* lead bismuth oxyiodide (P4/mmm): hybrid DFT (HSE06) calculated electronic band gap 1.86 eV [measured: PbBiO2I (alloy, I4/mmm): band gap 2.2 eV (absorption edge in diffuse reflectance at ambient pressure)]
* NaDyS<sub>2</sub> (R-3m): hybrid DFT (HSE06) (remark: 4f levels left out) calculated smallest direct gap 3.98 eV
* CrSnS<sub>2</sub>Cl (Pnma): DFT-PBE total magnetic moment per atom 0.60 Bohr magnetons per atom
* K4CuF6 (P-1): DFT (r2SCAN) (remark: the magnetic order is undecided) total magnetic moment per atom 0.09 Bohr magnetons per atom
* NaReSiN<sub>4</sub> (I-4): DFT-PBE mean atomic volume 16.2 A^3/atom
* CaCo<sub>2</sub>As<sub>2</sub> (I4/mmm): DFT (r2SCAN) mass density 6.31 g/cc, formation energy ΔE<sub>cp</sub> relative to the most competing phases 1 meV/atom, cohesive energy E<sub>c</sub> 4.05 eV atom⁻¹, D(E<sub>F</sub>) 0.43 per eV per atom
* Cs2NbOBr5 (I4mm), start: HSE06: GW (G0W0 from HSE06) calculated electronic band gap 4.03 eV
* KBiHfS<sub>4</sub> (Pmma), anion: S: r2SCAN+rVV10 ΔE<sub>hydrolysis</sub> (to H<sub>2</sub>S) -0.83 eV per H₂O
* K<sub>2</sub>Zr(BO<sub>3</sub>)<sub>2</sub> (R-3m): hybrid DFT (HSE06) formation energy per atom -2.73 eV atom⁻¹
* Rb<sub>4</sub>OCl<sub>2</sub> (I4/mmm): hybrid DFT (HSE06) calculated electronic band gap 1.69 eV
* Mn<sub>3</sub>NiZnGa (P3m1): DFT (r2SCAN) maximum local magnetic moment 3.77 μ_B, μ<sub>0M</sub> 1.72 T, magnitude of the spin polarization at the Fermi level 11 %, energy by which FM order is favored over the best competing order 49 meV per magnetic atom
* Sc3Be4Ge2 (P-3m1): DFT (r2SCAN) formation energy per atom -0.45 eV atom⁻¹